DFT results

In2Ga2P3Sb (Amm2), -2.4% uniaxial strain along [100] by PBE+D4 → energy relative to the unstrained cell 4.377 meV/atom, uniaxial stress, positive in tension -2.333 GPa
TlCsCl3 (Pm-3m, no. 221) by SevenNet-0 (machine-learned potential) → formation energy -1.39 eV per atom
AgLi2P (P63/mmc, no. 194) by MACE-MPA-0 (machine-learned potential) → volume 15.8 Å³ per atom
hexagonal close-packed Al, ε_biax = -2.4% in the (0001) plane, all other strains zero by SevenNet-l3i5 (machine-learned potential) (remark: without LO-TO splitting) → highest zone-center phonon frequency 287 cm⁻¹
Ni2In-type Mg2Sn (P63/mmc) by DFT-PBEsol → Drude plasma energy (mean over directions) 5.971 eV, Drude plasma energy (along c) 6.244 eV, resistivity times mean free path, ρλ (mean over directions) 13.35 10⁻¹⁶ Ω m², resistivity times mean free path, ρλ (in the basal plane) 14.08 10⁻¹⁶ Ω m², resistivity times mean free path, ρλ (along c) 12.10 10⁻¹⁶ Ω m²
GeSi3O8 (C2/m, no. 12) by revTPSS → mean electron effective mass 0.41 electron masses
sphalerite-type CdTe by DFT-PBE → density 5.474 g/cm³, mean distance to the nearest neighbour 2.870 Å, lattice constant a 6.628 Å, mean distance from the Te site to its 4 nearest neighbours 2.870 Å [expt.: density 5.87 g/cm³ (zincblende), a = 6.477 Å]
FeLiPO4 (R-3, no. 148), (0001) in-plane biaxial strain of +4.5% by LAK (remark: not the ground state) → largest spin moment on one atom 3.675 μB [expt.: unstrained FeLiPO4 (olivine, orthorhombic, Pnma): ordered moment 4.09 μB (for Fe, quoted from earlier work)]
argutite (GeO2) by MACE-MPA-0 (machine-learned potential) → volume 9.7 Å³ per atom [expt.: volume 9.20 Å³/atom (diffraction)]
SnGe (Imm2), +2% uniaxial strain along [010], other dimensions held by GFN1-xTB (tight binding) → energy relative to the unstrained cell 3.276 meV/atom, uniaxial stress, positive in tension 1.888 GPa
Os (P63/mmc, no. 194), under 7.5 GPa pressure by DFT-r2SCAN → change in volume -1.643 %
MgAl (R-3m), +1.5% uniaxial strain along [1-100], other dimensions held by DFT-PBE → density of states within about 0.2 eV of the Fermi level 0.384 states/eV per atom, mean Fermi velocity 12.76 10⁵ m/s, energy relative to the unstrained cell 1.251 meV/atom, uniaxial stress, positive in tension 1.311 GPa
Sn4Cu3Ag7Pd2 (Pm, no. 6) by DFT-PBE (remark: doubtful: it includes the strain energy of another functional's geometry) → formation energy 0.03 eV per atom
ZrO2 (P42/nmc, no. 137), ε_biax = -3.6% in the (001) plane, all other strains zero by DFT-PBE → lowest optical phonon at the zone centre (negative if imaginary) 151.7 cm⁻¹
cubic antiperovskite Na3OI, (001) in-plane biaxial strain of -2.4% by DFT-PBE (remark: without LO-TO splitting) → highest zone-center phonon frequency 346 cm⁻¹
TiAl2SrO6 (R32, no. 155), under 1.5 GPa pressure by vdW-DF → mean electron effective mass 1.35 electron masses
NbTaLiNaO6 (R3, no. 146) by DFT-PBEsol → mean electron effective mass 1.20 electron masses
AgW (Cmmm, no. 65) by EAM (force field) (remark: doubtful: the cell is unstable against strain in DFT) → bulk modulus 207 GPa
Au2ZrLi (Fm-3m, no. 225), under 2 GPa pressure by DFT-PBE → volume 17.8 Å³ per atom
Sb2SeTe2, sheet by DFT-PBE → calculated smallest direct gap 0.918 eV
Au3InSe2 (Pmmm, no. 47) by PBE+D4 (remark: doubtful: the k-mesh, or the interpolation on it, may be too coarse) → density of states within about 0.2 eV of the Fermi level 0.353 states/eV per atom
HfSe2 (P-3m1, no. 164), lattice parameters set to HfS2 values by DFT (LDA) → density of states within about 0.2 eV of the Fermi level 0.144 states/eV per atom
Pb5Zn3O8 (P4mm, no. 99) by r²SCAN+rVV10 → hole mass (harmonic mean over directions) 0.779 m_e
CaBa2B2O6 (C2/m, no. 12) by AM05 → calculated smallest direct gap 4.175 eV